According to PBEsol, a neutral La vacancy (12-fold site) in La2Zn2Al3 in P21/m (28-atom cell, from the pure elements) has a formation enthalpy of 3.90 eV.
At the WC level, a Te<sub>Se</sub> center (site 1 of 6) in CdZn<sub>5</sub>Se<sub>6</sub> in Cm, monoclinic (1 in 18) shows a calculated largest spacing between adjacent energy levels near the Fermi level of 1.149 eV and a calculated energy separation between the highest filled and lowest empty states of 1.149 eV. Experiment gives undoped CdZn5Se6 (alloy, F-43m) a band gap of 2.43 eV (295 K, free-exciton photoluminescence).
According to LDA, the (010) surface plane of YWO<sub>4</sub> in C2/c, monoclinic (16.4 Å film) has a density of states N(E) averaged over approximately E<sub>F</sub> ± 0.2 eV of 0.522 states/eV per atom.
According to PBEsol, Ti4C2PSe in P-6m2 has a density of states N(E) averaged over approximately E<sub>F</sub> ± 0.4 eV of 0.426 states/eV per atom.
At the PET-OMAD-S (machine-learned potential) level, Au<sub>7</sub>Ag<sub>2</sub>In<sub>2</sub> in C2/m, monoclinic shows a formation energy per atom of -0.05 eV per atom.
At the mBEEF level, an In<sub>Ga</sub>[0] center (site 1 of 5) in InGa<sub>7</sub>P<sub>2</sub>As<sub>6</sub> in Cmm2, orthorhombic (32-atom cell, from the pure elements) (remark: doubtful: it includes the strain energy of another functional's geometry) shows a formation enthalpy of 0.30 eV.
According to MACE-MPA-0 (machine-learned potential), CaFePN in P4/nmm, tetragonal has a lowest ω<sub>opt</sub>(Γ) (< 0 if imaginary) of 153.2 1/cm.
At the r²SCAN level, the (100) surface of AgCu7 in I4/mmm (3.7 Å film) shows a mean distance to the closest neighbouring atom of 2.454 Å, a film thickness measured between the outermost atomic centers of 2.845 Å and a shortest interatomic contact of 2.405 Å.
At the r²SCAN level, an Y<sub>Ag</sub>[0] center in YAgAl in P-6m2, hexagonal (36-atom cell) shows a max. displacement of host atoms of 0.565 Å.
According to r2SCAN+D3(BJ), Hf<sub>4</sub>S<sub>7</sub>Se in Cm, monoclinic has a formation energy per atom of -1.85 eV per atom.
According to optPBE-vdW, the (11-20) surface plane of KLuO<sub>2</sub> in P6<sub>3</sub>/mmc, hexagonal (8.4 Å film) has an electron affinity χ of 1.79 eV.
According to LDA, a Bi<sub>Te</sub> center (site 4 of 4) in Pb<sub>4</sub>SnSTe<sub>4</sub> in Cm, monoclinic (1 in 12) has a substitution energy of 1.21 eV.